First-principles data

With GGA-PBE, we obtain for TiRh (space group P4/mmm) (-3% biaxial strain in the (110) plane, other dimensions held) a calculated bandgap of 0.0 eV. In the lab, unstrained TiRh (phase not stated) shows a band gap of 0 eV (a metal, no gap). Calculations on monoclinic LiCrS$_{2}$ (space group #12) ((001)-plane biaxial strain: -1.6%) with GGA-PBEsol yield a calculated bandgap of 0.7 eV. With HSE03, we obtain for cubic Na$_{3}$SbSe$_{4}$ (space group #217) ((001)-plane biaxial strain: +1%) a calculated bandgap of 1.6 eV. Calculations on trigonal LaLuSc$_{2}$O$_{6}$ (space group #164) with HSE yield a calculated bandgap of 4.8 eV. With WC, we obtain for Pb2SnSe2Te (space group Imm2) (remark: doubtful: the gap is so narrow that the bands may be crossed or inverted) a calculated bandgap of 0.0 eV. Calculations on WMoS2Se2 (space group P-6m2) with GGA-PBE yield a calculated bandgap of 0.6 eV. Measurements on WMoS2Se2 (alloy, P63/mmc) find an optical gap of 1.74 eV (nanostructure, UV-Vis absorbance). With HSE06@PBE, we obtain for rhombohedral InAlO$_{3}$ (space group #155) ((11$\bar{2}$0)-plane biaxial strain: -0.75%) a calculated bandgap of 4.0 eV. With r²SCAN, we obtain for hexagonal AlNbC$_{2}$ (space group #186) a calculated bandgap of 0.7 eV. With GGA-PBEsol, we obtain for trigonal RuCu$_{9}$Al$_{2}$ (space group #164) (at 7.5 GPa) a calculated bandgap of 0.0 eV. Calculations on trigonal Ga$_{2}$ScB$_{3}$N$_{6}$ (space group #156) with GGA-PBE yield a calculated bandgap of 1.4 eV. Calculations on monoclinic WO$_{3}$ (space group #14) (-2.4% [100] uniaxial strain) with GGA-PBE yield a calculated bandgap of 1.5 eV. Measurements on WO3 (P21/c) find a band gap of 2.6 eV (n-type). With optB86b-vdW, we obtain for hexagonal InGaSe$_{2}$ (space group #187) a calculated bandgap of 0.4 eV.